First-principles data

* hexagonal Li3P (P63/mmc), +1% biaxial strain in the (11-20) plane: GW (G0W0 from PBE) calculated band-gap energy 1.45 eV
* Ba (Im-3m, No. 229), P = 1.5 GPa: PBE calculated band-gap energy 0.00 eV; vs expt.: Ba (bcc, Im-3m) at ambient pressure: band gap 0 eV (a metal, no gap)
* SiC (P3m1, No. 156), P = 7.5 GPa: HSE06 calculated band-gap energy 2.68 eV; vs expt.: SiC (4H, P63mc) at ambient pressure: band gap 3.3 eV (indirect)
* YBi2O4I (P4/mmm): HSE06@PBE calculated band-gap energy 2.32 eV
* CaZn2Sb2 (P-3m1, No. 164), biaxially strained by -1.5% in the (0001) plane: r²SCAN+D4 calculated band-gap energy 0.34 eV; vs expt.: unstrained CaZn2Sb2 (P-3m1): band gap 0.26 eV (polycrystal, thermal gap from the Seebeck maximum)
* SiGe (P-6m2, No. 187): GW (G0W0 from LDA) calculated band-gap energy 0.74 eV; vs expt.: Si0.5Ge0.5 (alloy, amorphous): optical gap 1.43 eV (film, hydrogenated a-Si,Ge:H, about 50 at.% Ge, magnetron sputtered, Tauc plot)
* TlYTe2 (R-3m), on the lattice of TlSbTe2: r²SCAN+rVV10 calculated band-gap energy 0.39 eV
* CdZn (Fd-3m, No. 227): PBEsol calculated band-gap energy 0.00 eV
* ScAl3N4 (P3m1, No. 156): HSE06 calculated band-gap energy 4.38 eV
* half-Heusler ZrCoSb (F-43m): revTPSS calculated band-gap energy 1.04 eV
* HfTaN2 (P-6m2): PBE+SOC calculated band-gap energy 0.00 eV
* ZrSiC2 (P3m1, No. 156), biaxially strained by -3% in the (0001) plane: PBE0 calculated band-gap energy 1.53 eV
* YSi2 (P6/mmm): LDA calculated band-gap energy 0.00 eV; vs expt.: YSi2 (phase not stated): band gap 0 eV (metallic, no gap)
* ScSe (Fm-3m), on the lattice of ScS: PBEsol calculated band-gap energy 0.00 eV
* GaBNP (P3m1, No. 156), biaxially strained by +3.6% in the (0001) plane: GW (G0W0 from PBE) calculated band-gap energy 1.27 eV
* CaSiO3 (R-3c, No. 167): HSE06@PBE calculated band-gap energy 5.48 eV
* BeZnS2 (P-4m2, No. 115): HSE06@PBE calculated band-gap energy 4.10 eV
* rock-salt KF, (001) in-plane biaxial strain of +2%, no out-of-plane cell relaxation: PBE0@PBE calculated band-gap energy 8.96 eV; vs expt.: unstrained KF (Fm-3m): band gap 10.8 eV
* TiO2-II: HSE06 calculated band-gap energy 4.06 eV; vs expt.: TiO2 (Pbcn): band gap 3.18 eV (powder, nanostructure, valence-loss EELS and UV-VIS diffuse reflectance)
* Na4H3Cl (Pm-3m, No. 221): LDA calculated band-gap energy 3.15 eV
* rock-salt BaS (Fm-3m, No. 225): AM05 calculated band-gap energy 2.30 eV; vs expt.: band gap 3.8 eV (rock salt, indirect)
* MgAgAs-type TiPtGe: HSE03 calculated band-gap energy 1.49 eV
* B2AsSb (P-4m2, No. 115): PBE0 calculated band-gap energy 2.13 eV
* B19 TiPt (Pmma, No. 51): r²SCAN+SOC calculated band-gap energy 0.00 eV
* Pd (Fm-3m, No. 225), P = 4 GPa: AM05 calculated band-gap energy 0.00 eV; vs expt.: Pd (Fm-3m) at ambient pressure: band gap 0 eV (a metal, no gap)
* RbAg3Cl4 (Pm-3m, No. 221): PBE0@PBE calculated band-gap energy 3.34 eV
* rhombohedral perovskite LaAlO3, P = 6 GPa: HSE06@PBE calculated band-gap energy 5.64 eV; vs expt.: LaAlO3 (R-3c) at ambient pressure: band gap 5.6 eV (single crystal, optical measurement)
* CaMg2As2 (P-3m1, No. 164), (0001) in-plane biaxial strain of +1.5%, no out-of-plane cell relaxation: GLLB-SC calculated band-gap energy 2.47 eV
* rutile-type SiO2, P = 4 GPa: LDA calculated band-gap energy 5.88 eV; vs expt.: SiO2 (P42/mnm) at ambient pressure: optical gap 8.75 eV (single crystal, 290 K, optical absorption threshold)
* W2Ag (P-3m1, No. 164): r2SCAN calculated band-gap energy 0.00 eV
* LiBC (P63/mmc): GLLB-SC calculated band-gap energy 2.03 eV
* Tl2CdCl4 (I4/mmm, No. 139), in the Cs2CdCl4 lattice: rSCAN calculated band-gap energy 3.51 eV